In the lab, SnS2 (P-3m1) shows an ionisation energy of 6.44 eV (single crystal, 300 K, slight surface contamination, possible band bending, XPS). When a two-dimensional (2D) nanosheet of 2H-SnS2 (4-layer-thick film) is calculated with r2SCAN+D3(BJ), the ionization potential (IP) is 7.02 eV. When Al3As2Sb (Imm2) is calculated with GGA-PBEsol, the calculated widest DOS gap near the Fermi level E_F is 0.955 eV and the calculated E_LUMO − E_HOMO is 0.955 eV. We ran GGA-PBE on a vanadium-on-titanium substitution in Sr2PbTiO6 (P4mm) (1/4 substitution) and found that its ΔE_sub is 1.93 eV. When Nb2TiVSe8 (C2/m) is calculated with PET-OMat-S (machine-learned potential), the mean atomic volume is 21.7 Å3/atom. When TiW2NiGe8 (Pm) is calculated with GGA-PBEsol, the calculated band-gap energy is 0.00 eV. When a neutral Mn vacancy in B2 NiMn (Pm-3m) (32-atom cell) is calculated with GGA-PBE, the electronic density of states near the Fermi level (within about 0.4 eV) is 0.654 states/eV per atom, the degree of spin polarisation around E_F is -36.18 %, the net spin magnetisation per cell is 66.72 μ_B and the largest on-site spin moment is 3.547 μ_B. When LaLuY2O6 (P3m1) is calculated with SevenNet-0 (machine-learned potential), the elastic constant C44 is 61.47 GPa, the highest Γ-point phonon frequency of the simulation cell is 532.2 1/cm, the Voigt-Reuss-Hill Poisson ratio ν_VRH is 0.404, the longitudinal sound velocity v_l (polycrystalline) is 4.960 km s⁻¹, the transverse sound velocity v_t of the polycrystalline aggregate is 1.995 km s⁻¹ and the Debye temperature from elastic wave velocities is 277.5 K. We ran GGA-PBEsol on InGa2P3 (P3m1) and found that its mean atomic volume is 21.8 Å3/atom. We ran PET-OMat-S (machine-learned potential) on MnCoAs (100) (P4/nmm) (3.6 Å thick) and found that its E_surf is 1.35 J/m^2. We ran GGA-PBEsol on CoNiAs2 (001) (Pnnm) (9.1 Å thick) (remark: doubtful: it includes the strain energy of another functional's geometry) and found that its E_surf is 1.30 J/m^2. We ran r²SCAN on a gallium-on-tin substitution in SnSiO4 (Cmmm) (biaxial ε_∥ = +2% on (001) ≡ {001}_tet, doping level 1/4) (remark: doubtful: it includes the strain energy of another functional's geometry) and found that its ΔE_sub is 1.02 eV. When a boron-on-tin substitution in SnGe (F-43m) (1/16 substitution) is calculated with LDA (remark: doubtful: it includes the strain energy of another functional's geometry), the ΔE_sub is 1.21 eV. When a mercury-on-aluminum substitution (site 1 of 2) in Li9Al4 (P-1) (1/8 substitution) is calculated with SevenNet-0 (machine-learned potential), the ΔE_sub is -0.35 eV. As measured, CuTaS3 (Pnma) has an optical gap of 1.0 eV (roughly, at an unstated temperature, by diffuse reflectance, on a powder). We ran HSE on CuTaS3 (Pnma) (remark: doubtful: the step to a band edge, which was taken from another method's bands, may not hold here) and found that its calculated band-gap energy is 1.08 eV. When P substituting for S (next to 3 Ta) in TaWS2Se2 (P3m1) (12.5% P) is calculated with optB86b-vdW, the electronic density of states near the Fermi level (within about 0.4 eV) is 0.366 states/eV per atom. We ran GGA-PBE on a (010) film of Ba2AlSb (about 10 Å thick (on the ordered crystal's own axes), with P for the outermost Sb) and found that its electronic density of states near the Fermi level (within about 0.2 eV) is 0.864 states/eV per atom. When ZrNi4As2 (001) (P42/mnm) (3.7 Å thick) is calculated with LDA, the work function is 4.72 eV. When fluorite-type PtSn2 (111) (14.9 Å thick) is calculated with GGA-PBEsol, the avg. NN distance r_NN is 2.764 Å, the film thickness measured between the outermost atomic centers is 13.03 Å and the shortest nearest-neighbor distance is 2.709 Å. When a neutral zirconium antisite on the iridium site in Zr2Ir (I4/mcm) (supercell size: 24 atoms, chemical potential limit: Zr-rich) is calculated with r²SCAN, the ΔE_f is 1.22 eV. We ran GGA-PBEsol on the (10-10) surface of CaCdPb (P-62m) (20.0 Å film) and found that its E_surf is 0.80 J/m^2. In the lab, Mo (Im-3m) shows a mean surface energy of 2.6 J/m². When the (110) surface of Mo (Im-3m) (11.2 Å film) is calculated with r2SCAN+SOC (remark: doubtful: it includes the strain energy of another functional's geometry), the E_surf is 3.07 J/m^2. We ran PET-OMAD-S (machine-learned potential) on Sn4GeSeTe4 (R3m) and found that its formation energy is -0.27 eV/atom. When a neutral cobalt antisite on the silicon site (next to 7 Co, 3 Ge and 3 Si) in Co2GeSi (P21) (32-atom supercell, elemental reference states) is calculated with GGA-PBEsol, the ΔE_f is 2.14 eV. We ran rSCAN on the (11-20) surface of HgZnSeTe (P3m1) (4.3 Å film) and found that its conduction band minimum below the vacuum level is 3.58 eV. When In5AlN4AsP (Cm) is calculated with LDA, the mean atomic volume is 17.3 Å3/atom. We ran GGA-PBEsol on HfMoN2 (11-20) (P-6m2) (6.0 Å thick) and found that its electronic density of states near the Fermi level (within about 0.2 eV) is 0.894 states/eV per atom. We ran MACE-MPA-0 (machine-learned potential) on Au2Hg6SO3 (Pmm2) (remark: doubtful: it includes the strain energy of another functional's geometry) and found that its formation energy is -0.09 eV/atom. We ran GGA-PBEsol on In5AlN6 (10-10) (P31m) (15.6 Å thick) and found that its avg. NN distance r_NN is 2.030 Å, its film thickness measured between the outermost atomic centers is 14.19 Å and its shortest nearest-neighbor distance is 1.875 Å. When Pb2ZrHfO6 (I4/m) is calculated with GGA-PBEsol, the formation energy is -2.56 eV/atom. We ran GGA-PBE on a neutral silicon vacancy in WSiC2 (P63mc) (32-atom supercell) and found that its electronic density of states near the Fermi level (within about 0.4 eV) is 0.373 states/eV per atom. When a (110)-oriented film of LiAlF4 (approximately 9 Å thick, with Cl on the outermost F sites) is calculated with GGA-PBEsol, the conduction band minimum below the vacuum level is 2.90 eV. We ran GGA-PBEsol on Na3BSe2S (Cc) and found that its formation energy is -0.83 eV/atom.